optB88-vdW predicts that Co5O8 in F-43m has an electronic density of states near the Fermi level (within about 0.4 eV) of 0.918 states/eV per atom, a spin polarisation near the Fermi level of -34.05 % and a maximum local spin moment of 2.550 μB.
RPA@r2SCAN gives AgAuAl2O4 in P-6m2, no. 187 a formation energy per atom of -2.17 eV atom⁻¹.
MACE-MPA-0 (machine-learned potential) predicts that MnZn6 in Cmmm, no. 65 has a formation energy per atom of 0.03 eV atom⁻¹.
DFT-PBEsol predicts that Ba2LuRuO6 in P4/mmm, no. 123 (lattice fixed to that of Sr2LuRuO6) has a magnetic moment per atom of 0.23 Bohr magnetons per atom.
DFT-r2SCAN predicts that LaAgSbF in P4/nmm (-3% uniaxial strain along [001], other dimensions held) has an E_strain of 5.782 meV/atom and a uniaxial stress (tension positive) of -2.736 GPa.
DFT-r2SCAN predicts that ordered Si0.125Ge0.875 in P-4m2, no. 115 (at 1.5 GPa) has an electron effective mass m* of 0.12 m_0.
r2SCAN+rVV10 predicts that SeOCl2 in P21/m has a median optical transition energy of 6.571 eV.
DFT-r2SCAN predicts that Co2P2O7 in P21/c, no. 14 has a maximum local spin moment of 2.731 μB.
B3PW91 gives BiSb3P4Se4 in P1 (on the lattice of BiSb3P4S4) a theoretical energy band gap of 1.30 eV.
DFT-HSE06 predicts that ScY2AlGaN5 in Cm has a formation energy per atom of -1.29 eV atom⁻¹.
DFT-r2SCAN gives KHBr2 in I4/mcm, no. 140 ([001], [100] shear strain component = +4.5%) a theoretical energy band gap of 5.22 eV.
DFT-r2SCAN gives Ag5FBr4 in I4/mmm a lattice parameter along the a axis of 9.307 angstrom, a unit-cell edge length c of 5.474 angstrom, a mass density of 6.149 g/cm^3 and a mean NN distance of 2.592 angstrom.
DFT-r2SCAN gives AlTaO4 in P21/c, no. 14 a formation energy per atom of -3.22 eV atom⁻¹.
DFT-PBEsol gives Ca3V2O8 in C2/m, no. 12 (uniaxially strained by -1.5% along [010]) a direction-averaged hole mass m_h (harmonic mean) of 2.281 m_0, an E_strain of 1.080 meV/atom and a uniaxial stress (tension positive) of -1.728 GPa.
DFT (LDA) gives HfSnS2Te2 in P-3m1, no. 164 (remark: doubtful: it includes the strain energy of another functional's geometry) a formation energy per atom of -0.64 eV atom⁻¹.
MS2 gives Fe6PtPd in Fm-3m, no. 225 (uniaxially strained by +1% along [001]) a cell volume per atom of 12.8 Å³/atom.
DFT-HSE06 predicts that LaRuZn4 in F-43m, no. 216 has a lowest zone-center optical phonon frequency (negative if imaginary) of 83.10 cm⁻¹.
DFT-PBE gives Tb6Ni6As17 in I-43m, no. 217 a formation energy per atom of -0.62 eV atom⁻¹.
BEEF-vdW gives NbMoCo10 in R-3, no. 148 an electronic density of states near the Fermi level (within about 0.4 eV) of 1.231 states/eV per atom, a spin polarisation near the Fermi level of -44.25 % and a maximum local spin moment of 1.315 μB.
DFT-r2SCAN gives cubic SrNbO3 (under biaxial strain of +1.6% in the (111) plane) a lattice parameter along the a axis of 4.060 angstrom, a mass density of 5.673 g/cm^3, a mean NN distance of 2.192 angstrom, a shortest center-to-vertex distance in the Sr coordination polyhedron of 2.841 angstrom, a longest Sr bond length in the first coordination shell of 2.901 angstrom and a (111) out-of-plane strain of -1.604 %. As measured, unstrained SrNbO3 (cubic perovskite, Pm-3m) has a = 4.023 Å.
MACE-MPA-0 (machine-learned potential) gives LaNiNb2O7I in P4/mmm, no. 123 a Hill shear modulus of 59.31 GPa, a polycrystalline Young's modulus (Hill) of 155.9 GPa, an elastic constant C11 of 234.2 GPa, an elastic constant C12 of 52.98 GPa, an elastic constant C13 of 97.20 GPa and an elastic constant C33 of 336.5 GPa.
PET-OMat-S (machine-learned potential) gives MgPdAu6 in I4/mmm, no. 139 an elastic constant C44 of 24.25 GPa, a Poisson's ratio (Voigt–Reuss–Hill average) of 0.416, a longitudinal sound velocity v_l (polycrystalline) of 3.131 km/s, a S-wave velocity of the polycrystalline material of 1.189 km/s and a Θ_D (elastic) of 154.8 K.
DFT-r2SCAN predicts that WMoIrCu in Pmm2, no. 25 has a formation energy per atom of -0.02 eV atom⁻¹.
rVV10 predicts that C11H17NO3 in P1, no. 1 has a longest H bond length in the first coordination shell of 1.105 angstrom.
DFT-PBEsol gives eta-UO3 (remark: without LO-TO splitting) a top zone-centre optical mode of 774 cm⁻¹.
DFT-HSE06 gives Mg3SnSeTe3 in R3m a theoretical energy band gap of 0.65 eV.
DFT-PBEsol gives Ba4CrCuF12 in C2/m, no. 12 a cell volume per atom of 15.5 Å³/atom.
EAM (force field) predicts that FeCo4Pt6Cu in Pmm2, no. 25 has a bulk modulus B_0 of 225 GPa.
TASK gives RbCrTe2O8 in P-3, no. 147 a magnetic moment per atom of 0.25 Bohr magnetons per atom.
HSE06+D3(BJ) predicts that TaTe2 in Fmm2, no. 42 has a theoretical energy band gap of 0.00 eV. Measurements on TaTe2 (C2/m) find a band gap of 0 eV (metallic, no gap).
DD-RSH-CAM gives CB4Cl6O in R3m, no. 160 a theoretical minimum direct energy gap of 7.795 eV.
PET-OMat-S+D3(BJ) (machine-learned potential) gives La2PbI2 in R-3m (+0.5% biaxial strain in the (001) plane) a cell volume per atom of 39.6 Å³/atom.